Formula; Symmetry; Case; measured; Theory; Remark; Result
Zn3Al2Ge3N8; Cmm2; -; -; PET-OMAD-S (machine-learned potential); without LO-TO splitting; highest Γ-point phonon frequency 845 1/cm
ordered In0.2Al0.8P; R3m; under uniaxial strain of +0.5% in the [0001] direction; -; GFN1-xTB (tight binding); -; volume per atom 23 A^3/atom
CuGa2Al3O8; Cm; -; -; SevenNet-l3i5 (machine-learned potential); without LO-TO splitting; highest Γ-point phonon frequency 816 1/cm
Ga2TeS; Ima2; -; -; optB88-vdW; doubtful: it includes the strain energy of another functional's geometry; formation energy from the elements -0.4 eV per atom
TiCoAgAl; P4mm; (001) plane strained biaxially by -3.6%; -; PBE; -; volume per atom 14 A^3/atom
ordered CaZrSe1.5Te1.5; Amm2; -; -; PBE; -; formation energy from the elements -1.2 eV per atom
In2O3; P3121; -; In2O3 (R-3c): volume 12.61 Å³/atom (diffraction); vdW-DF-C09; -; volume per atom 13 A^3/atom
Li2RhAl; F-43m; under uniaxial strain of +1.2% in the [110] direction; -; vdW-DF; -; calculated VBM–CBM gap 0.0 eV